Fe3Ga (Immm) (+2% uniaxial strain along [010], other dimensions held) was studied in LDA (VWN), where its magnetic moment per atom equals 1.69 μ_B/atom.

UCdNAs (R-3m, No. 166) was studied in DFT (PBEsol), where its magnetic moment per atom equals 0.25 μ_B/atom.

Within DFT-LDA, HfMnAu<sub>4</sub> (C2/m, No. 12) (+4.5% shear strain between [010] and [100]) is found to have a magnetic moment per atom of 0.69 μ_B/atom.

TaCo<sub>3</sub>S<sub>4</sub> (P-43m, No. 215) was studied in HSE06 hybrid DFT (remark: not the ground state), where its magnetic moment per atom equals 0.75 μ_B/atom.

Fe<sub>3</sub>Rh<sub>4</sub>Ge (P4/mmm, No. 123) (at 8 GPa) was studied in DFT-LDA, where its magnetic moment per atom equals 1.43 μ_B/atom.

EuAgTeF (P4/nmm, No. 129) was studied in BEEF-vdW, where its magnetic moment per atom equals 1.75 μ_B/atom.

NiO (R-3m, No. 166) (-2.25% uniaxial strain along [11-20], other dimensions held) was studied in r2SCAN meta-GGA, where its magnetic moment per atom equals 0.00 μ_B/atom.

Within PBEsol+SOC, Bi2CrInO6 (R3) is found to have a magnetic moment per atom of 0.30 μ_B/atom.

BaIrSiO6 (P312) (-2% uniaxial strain along [11-20]) was studied in r²SCAN+rVV10, where its magnetic moment per atom equals 0.32 μ_B/atom.

Within DFT (PBEsol), Ti2CoIr2CuGa2 (P-4m2) is found to have a magnetic moment per atom of 0.15 μ_B/atom.

YCo2NiB (P4/mmm) (on the lattice of YRh2NiB) was studied in HISS, where its magnetic moment per atom equals 0.76 μ_B/atom.

Within MS-B86bl, Mn<sub>2</sub>Fe<sub>2</sub>N (P4/mmm, No. 123) is found to have a magnetic moment per atom of 2.41 μ_B/atom.

MnAl (P4/mmm, No. 123) was studied in PBEsol+SOC, where its magnetic moment per atom equals 0.92 μ_B/atom.

Within HSEsol, MnRh (Pm-3m, No. 221) (+2.4% biaxial strain in the (110) plane) is found to have a magnetic moment per atom of 2.44 μ_B/atom.

Fe3Co2Ni (P2/m) was studied in HSE06 hybrid DFT (remark: doubtful: the cell isn't fully relaxed), where its magnetic moment per atom equals 2.42 μ_B/atom.

Within rMS-RPBEl, Mn3Cu (Pm-3m) (on the lattice of Mn3Pt) is found to have a magnetic moment per atom of 1.97 μ_B/atom.

Within vdW-DF2, Re3Se4Te2 (P-3m1) is found to have a magnetic moment per atom of 0.34 μ_B/atom.

Within HSE06 hybrid DFT, CrC (Fm-3m, No. 225) (+1.6% biaxial strain in the (110) plane) is found to have a magnetic moment per atom of 0.97 μ_B/atom.

Within DFT-LDA, TiTe<sub>3</sub> (P4/mmm, No. 123) is found to have a magnetic moment per atom of 0.47 μ_B/atom.

MgVO<sub>3</sub> (Cmcm, No. 63) (+0.8% biaxial strain in the (100) plane) was studied in DFT (PBEsol), where its magnetic moment per atom equals 0.20 μ_B/atom.

Within TASK, VMoSSe3 (P3m1, trigonal) (on the lattice of TaMoSSe3) is found to have a magnetic moment per atom of 0.17 μ_B/atom.

Within BEEF-vdW, MnGaGe (P4/nmm) is found to have a magnetic moment per atom of 0.74 μ_B/atom. Experimentally, it has a saturation moment per atom of 0.5533 μB (4.2 K, saturation magnetization).

Within DFT (PBEsol), half-Heusler VNiSb (at 2.5 GPa) is found to have a magnetic moment per atom of 0.65 μ_B/atom.

Within DFT-LDA, Co<sub>7</sub>In (Fm-3m, No. 225) (on the lattice of Rh7In) is found to have a magnetic moment per atom of 1.40 μ_B/atom.